GW (G0W0@PBE) gives rhombohedral yttrium oxyfluoride in R-3m, #166 a theoretical bandgap energy of 7.16 eV. As measured, YOF (R-3m) has a band gap of 7.2 eV (powder).
DFT-PBEsol predicts that zinc-blende CdSe in F-43m (+2.4% biaxial strain in the (111) plane) has a hole effective mass (harmonic mean over directions) of 0.231 m₀, an E_strain of 7.891 meV/atom and a mean in-plane stress (negative in compression) of 1.983 GPa. Experiment gives unstrained CdSe (P63mc) a hole mass of 0.6 m_e (density-of-states).
DFT (LDA) gives trigonal Ag-Cu-Al compound AgCuAl in P3m1, #156 a volume per atom of 14.1 A^3/atom.
PET-OMAD-S (machine-learned potential) gives MgGeN2 in P3m1 (-1.5% biaxial strain in the (0001) plane) a volume per atom of 11.7 A^3/atom.